First-principles data

With HSE06, we obtain for CuAgCoBr4 (I-4, tetragonal) a volume of 29.5 Å³ per atom. Calculations on RbGaC2O6 (R-3) with mBEEF yield a volume of 13.0 Å³ per atom. With HSE06, we obtain for CdZrCu4 (F-43m, cubic) a volume of 14.6 Å³ per atom. With PBEsol, we obtain for RhHf (Pm-3m) a volume of 16.9 Å³ per atom. As measured, it has a volume of 16.80 Å³/atom (diffraction). Calculations on PtZn2Si (P63/mmc) with PET-OMat-S (machine-learned potential) yield a volume of 15.5 Å³ per atom. With PBEsol, we obtain for Sc6Bi2SbS3 (C2/m, monoclinic) a volume of 20.9 Å³ per atom. With HSE06, we obtain for velikite (Cu2HgSnS4) (+0.75% biaxial strain in the (001) plane) a volume of 21.7 Å³ per atom. With GFN1-xTB (tight binding), we obtain for wurtzite InAs (-4.5% biaxial strain in the (0001) plane) a volume of 26.7 Å³ per atom. Experiment gives unstrained InAs (F-43m) a volume of 27.79 Å³/atom (diffraction). Calculations on GaBNAs (P-6m2, hexagonal) (-2% biaxial strain in the (0001) plane) with r²SCAN+D3(BJ) yield a volume of 15.5 Å³ per atom. With vdW-DF-cx, we obtain for AgZn2GaO4 (I-42m) a volume of 12.7 Å³ per atom. Calculations on TaNiGe (P63mc) with HSE06 yield a volume of 14.3 Å³ per atom. Calculations on CrCu5 (P4/mmm, tetragonal) with MACE-MPA-0 (machine-learned potential) (remark: not the ground state) yield a volume of 12.0 Å³ per atom.